Simulation summary

compound & space group & case & theory & remark & result & experiment \\
\hline
ZrMo2O8 & P-3m1 & sheet, 2 layers & PBE0@PBE & - & calculated band gap 5.68 eV & - \\
W$_2$S$_3$Se & P$\bar{6}$m2, hexagonal & substitutional tantalum on the tungsten site (site 3 of 3), 8.33% Ta substitution & PBE+D3(BJ) & - & a 3.199 angstrom; c lattice constant 24.34 angstrom; doped-site bond distance d$_{avg}$, averaged over the 6 nearest neighbours 2.446 angstrom; change in average atomic volume 0.042 % & - \\
CaMg$_2$Bi$_2$ & P$\bar{3}$m1, trigonal & - & PBE & - & volume per atom 31.0 Å3/atom & volume 29.76 Å³/atom (diffraction) \\
RbO & Immm, orthorhombic & (100) surface plane, film 4.2 angstroms in thickness & TPSS & - & IP 1.84 eV & - \\
cubic BAs & F-43m & (110) surface, 11.9 Å film & RPBE & - & surface formation energy 1.28 J m-2 & - \\
CdCl2-type NiCl$_2$ & - & 2D form, 3 monolayers & r²SCAN0 & - & calculated band gap 5.83 eV & bulk NiCl2 (R-3m): band gap 4.7 eV \\
Na$_2$CdPb & F$\bar{4}$3m, cubic & (110) surface plane, film 5.3 angstroms in thickness & PBE & - & vacuum work function 2.80 eV & - \\
LiCaP & P$\bar{6}$2m, hexagonal & (10$\bar{1}$0) surface plane, film 18.0 angstroms in thickness & PBEsol & - & calculated min. direct gap 1.016 eV & - \\
Ag$_3$As & P6$_3$/mmc, hexagonal & (0001) surface plane, film 4.8 angstroms in thickness & r²SCAN & doubtful: it includes the strain energy of another functional's geometry & surface formation energy 0.71 J m-2 & - \\
Si$_4$Ge$_3$C & P$\bar{4}$3m, cubic & - & PET-MAD-S 1.6 (machine-learned potential) & - & bulk modulus B 102 GPa & - \\
Hf$_2$CO & R$\bar{3}$m, rhombohedral & (10$\bar{1}$0) surface plane, film 4.7 angstroms in thickness & PBE & - & vacuum work function 3.41 eV & - \\
Ba$_4$Se$_3$S & Pm$\bar{3}$m, cubic & - & PBEsol+D3 & - & calculated band gap 1.78 eV & - \\
AgAl & R$\bar{3}$m, rhombohedral & substitutional copper on the silver site, 1-in-16 replacement & PBEsol & - & ΔE$_{sub}$ 0.05 eV & - \\
Zr$_2$CN & R$\bar{3}$m, rhombohedral & - & r²SCAN & doubtful: it includes the strain energy of another functional's geometry & formation energy per atom -1.55 eV/atom & - \\
Ca$_2$SiCO$_6$ & R32, rhombohedral & substitutional sodium on the calcium site, 25% Na substitution & PBE & - & total spin moment m$_s$ of the cell 1 Bohr magnetons; maximum site-projected spin moment 0.174 Bohr magnetons & - \\
In$_3$Ga$_3$Se$_4$Te$_2$ & Cm, monoclinic & - & PET-OMat-S+D3(BJ) (machine-learned potential) & - & volume per atom 28.8 Å3/atom & - \\
SnSi2Ge3 & Imm2 & (010) surface, 6.1 Å film, hydrogen-capped & PBEsol & - & IP 4.24 eV & - \\
3R-MoSe$_2$ & - & 2D form, 4 monolayers & HSE06@PBE & - & calculated band gap 1.28 eV & MoSe2 (3-layer polytype, R3m): optical gap 1.51 eV (nanostructure, 2 layers, photoluminescence) \\
WC & Cmcm, orthorhombic & (001) surface plane, film 8.9 angstroms in thickness & PBEsol & - & mean nearest-neighbor separation 2.047 angstrom; slab thickness between the outermost nuclei 7.405 angstrom; closest atom–atom distance 1.985 angstrom & - \\
MnCoB$_2$ & Pmn2$_1$, orthorhombic & (100) surface plane, film 6.0 angstroms in thickness & PBE & - & net spin moment 0.53 μ_B/atom & - \\
MgGeNSb & P3m1, trigonal & neutral native nitrogen interstitial, 36-atom host supercell, chemical potentials taken from the elemental phases & LDA & doubtful: it includes the strain energy of another functional's geometry & defect formation energy 0.49 eV & - \\
Mg2SnGeO6 & R3 & - & PBEsol & - & a 5.131 angstrom; c lattice constant 13.85 angstrom & - \\
PtZnSn$_2$ & P$\bar{3}$m1, trigonal & - & PET-MAD-S 1.6 (machine-learned potential) & - & formation energy per atom -0.34 eV/atom & - \\
HfZrS4 & C2/m & sheet, 1 layer & MACE-MPA-0+D3(BJ) (machine-learned potential) & - & formation energy per atom -1.57 eV/atom & - \\